DFT results

Crystal	Symmetry	Case	Theory	Result	experiment
V3MoO6	R3	double counting: fixed, kelvin: 600	r²SCAN+DMFT at 600 K with a fixed double counting, paramagnetic	band gap of the paramagnetic state from DMFT 0.0 eV; highest DMFT-calculated instantaneous local moment along the quantization axis 2.27 Bohr magnetons	-
Fe5Ni6Ge	Immm	double counting: fixed, kelvin: 600	r²SCAN+DMFT at 600 K with a fixed double counting, paramagnetic	band gap of the paramagnetic state from DMFT 0.0 eV	-
MnFeGa	P63/mmc	double counting: fixed, kelvin: 600	r²SCAN+DMFT at 600 K with a fixed double counting, paramagnetic	band gap of the paramagnetic state from DMFT 0.0 eV; max. long-lived local moment m_z (DMFT, PM phase) 3.14 Bohr magnetons; highest DMFT-calculated instantaneous local moment along the quantization axis 3.40 Bohr magnetons	-
Fe2Ga3	P-3m1	double counting: fixed, kelvin: 600	r²SCAN+DMFT at 600 K with a fixed double counting, paramagnetic	band gap of the paramagnetic state from DMFT 0.0 eV	-
quaternary Heusler MnCoNiSn	F-43m	double counting: fixed, kelvin: 600	r²SCAN+DMFT at 600 K with a fixed double counting, paramagnetic	band gap of the paramagnetic state from DMFT 0.0 eV; max. long-lived local moment m_z (DMFT, PM phase) 3.57 Bohr magnetons; highest DMFT-calculated instantaneous local moment along the quantization axis 3.72 Bohr magnetons	-
Fe7InN2	Fm-3m	double counting: fixed, kelvin: 600	r²SCAN+DMFT at 600 K with a fixed double counting, paramagnetic	band gap of the paramagnetic state from DMFT 0.0 eV; max. long-lived local moment m_z (DMFT, PM phase) 2.72 Bohr magnetons; highest DMFT-calculated instantaneous local moment along the quantization axis 2.91 Bohr magnetons	-
perovskite CaMoO3	-	double counting: following, kelvin: 600	r²SCAN+DMFT at 600 K, paramagnetic	band gap of the paramagnetic state from DMFT 0.0 eV	-
Fe5SiB2	I4/mcm	u: 6.6, j: 1.0, double counting: fixed, kelvin: 600	r²SCAN+DMFT at 600 K with U = 6.6 eV, J = 1 eV and a fixed double counting, paramagnetic	band gap of the paramagnetic state from DMFT 0.0 eV; max. long-lived local moment m_z (DMFT, PM phase) 1.05 Bohr magnetons; highest DMFT-calculated instantaneous local moment along the quantization axis 2.04 Bohr magnetons	Fe5SiB2 (I4/mcm): band gap 0 eV (metallic, no gap)
brezinaite (Cr3S4)	-	double counting: fixed, kelvin: 600	r²SCAN+DMFT at 600 K with a fixed double counting, paramagnetic	band gap of the paramagnetic state from DMFT 0.0 eV; highest DMFT-calculated instantaneous local moment along the quantization axis 3.64 Bohr magnetons	-
Fe6Ga2B	P-62m	double counting: fixed, kelvin: 600	r²SCAN+DMFT at 600 K with a fixed double counting, paramagnetic	band gap of the paramagnetic state from DMFT 0.0 eV; max. long-lived local moment m_z (DMFT, PM phase) 1.82 Bohr magnetons; highest DMFT-calculated instantaneous local moment along the quantization axis 2.33 Bohr magnetons	-
LaCoPO (lanthanum cobalt phosphide oxide)	P4/nmm	double counting: fixed, kelvin: 600	r²SCAN+DMFT at 600 K with a fixed double counting, paramagnetic	band gap of the paramagnetic state from DMFT 0.0 eV	LaCoPO (P4/nmm): band gap 0 eV (metallic, no gap)
MnFeAl4	P4/mmm	double counting: fixed, kelvin: 600	r²SCAN+DMFT at 600 K with a fixed double counting, paramagnetic	band gap of the paramagnetic state from DMFT 0.0 eV; highest DMFT-calculated instantaneous local moment along the quantization axis 2.16 Bohr magnetons	-
Heusler Ni2MnSn	-	double counting: fixed, kelvin: 600	r²SCAN+DMFT at 600 K with a fixed double counting, paramagnetic	band gap of the paramagnetic state from DMFT 0.0 eV; max. long-lived local moment m_z (DMFT, PM phase) 3.57 Bohr magnetons; highest DMFT-calculated instantaneous local moment along the quantization axis 3.71 Bohr magnetons	-
MnFe2Co3	P4/mmm	double counting: fixed, kelvin: 600	r²SCAN+DMFT at 600 K with a fixed double counting, paramagnetic	band gap of the paramagnetic state from DMFT 0.0 eV; max. long-lived local moment m_z (DMFT, PM phase) 3.26 Bohr magnetons; highest DMFT-calculated instantaneous local moment along the quantization axis 3.49 Bohr magnetons	-
L12 MnNi3	Pm-3m	double counting: fixed, kelvin: 1000	r²SCAN+DMFT at 1000 K with a fixed double counting, paramagnetic	band gap of the paramagnetic state from DMFT 0.0 eV; max. long-lived local moment m_z (DMFT, PM phase) 3.33 Bohr magnetons; highest DMFT-calculated instantaneous local moment along the quantization axis 3.54 Bohr magnetons	MnNi3 (ordered fcc, Pm-3m): band gap 0 eV (metallic, no gap)
Co9Ge4B2	I-42m	double counting: fixed, kelvin: 600	r²SCAN+DMFT at 600 K with a fixed double counting, paramagnetic	band gap of the paramagnetic state from DMFT 0.0 eV; effective mass enhancement from dynamical mean-field theory 1.49	-